Simulation summary

* tetragonal LuIn2Al in P4/mmm: GGA-PBEsol elastic tensor component C44 38.10 GPa, νH 0.273, aggregate compressional wave velocity VP 3.772 km s⁻¹, S-wave velocity of the polycrystalline material 2.107 km s⁻¹, θD from the mean sound velocity 251.4 K
* orthorhombic GaAl2P2As in Imm2: HSE06@PBE calculated electronic band gap 2.14 eV
* orthorhombic LiSrNb2O6 in Cmmm: r²SCAN calculated electronic band gap 0.00 eV
* trigonal ZrHf2S4Se2 in P3m1: PBE+D3(BJ) unit-cell parameter a 3.651 Å, lattice parameter c 17.55 Å, density ρ 6.020 g/cc, average nearest-neighbor distance 2.574 Å, shortest center-to-vertex distance in the Hf coordination polyhedron 2.537 Å, first-shell Hf bond distance (max.) 2.670 Å
* monoclinic Na4FeO3 in Cc, spins alternating (001) planes: GGA-PBEsol volume per atom 14.8 Å^3/atom [measured: Na4FeO3 (Cc): volume 14.99 Å³/atom (diffraction)]
* trigonal AgIn2 in P-3m1: GGA-PBE electronic DOS in a window of about ±0.2 eV centered on the Fermi energy 0.339 states/eV per atom, average electron speed at the Fermi level 10.49 10⁵ m/s
* tetragonal V2O2Se in I4_1md, at 4.5 GPa: GGA-PBEsol net magnetization 0.09 μB per atom
* AlB3N4 in P3m1, +1% biaxial strain in the (11-20) plane: PET-MAD-S 1.6 (machine-learned potential) volume per atom 7.1 Å^3/atom
* rhombohedral BTO, -1% uniaxial strain along [0001]: rigid-ion Morse (force field) (remark: doubtful) energy relative to the unstrained structure 1.249 meV/atom, σ (uniaxial, tension positive) -3.130 GPa
* Sr2IrO4 in I4/mmm, at 3 GPa: LDA volume per atom 13.1 Å^3/atom [measured: Sr2IrO4 (I41/acd) at ambient pressure: volume 13.89 Å³/atom (diffraction)]
* fluorite-type cobalt disilicide in Fm-3m, -3% biaxial strain in the (001) plane: GGA-PBEsol electronic DOS in a window of about ±0.2 eV centered on the Fermi energy 0.345 states/eV per atom, average electron speed at the Fermi level 7.256 10⁵ m/s, energy relative to the unstrained structure 16.56 meV/atom, mean in-plane stress (negative in compression) -6.904 GPa
* CdMnSSe in R3m, -1% biaxial strain in the (0001) plane: GGA-PBEsol unit-cell parameter a 3.739 Å, lattice parameter c 18.90 Å, density ρ 6.058 g/cc, average nearest-neighbor distance 2.617 Å, shortest center-to-vertex distance in the S coordination polyhedron 2.553 Å, first-shell S bond distance (max.) 2.712 Å
* monoclinic GeO2 (germania) in C2/c, +1% biaxial strain in the (001) plane: GGA-PBEsol average electron effective mass 0.47 m_e
* orthorhombic ordered In0.5Ga0.5Sb in C222, +3% shear strain between [010] and [100]: SevenNet-0 (machine-learned potential) energy relative to the unstrained structure 0.045 meV/atom, stress in shear 0.030 GPa
* SrAl4 in I4/mmm, +1.6% biaxial strain in the (100) plane, other dimensions held: PET-MAD-S 1.6 (machine-learned potential) minimum optical phonon frequency ω_min at the Γ point (imaginary modes negative) 86.56 cm^-1
* MoSi2C3 in P63mc: GGA-PBEsol calculated electronic band gap 0.00 eV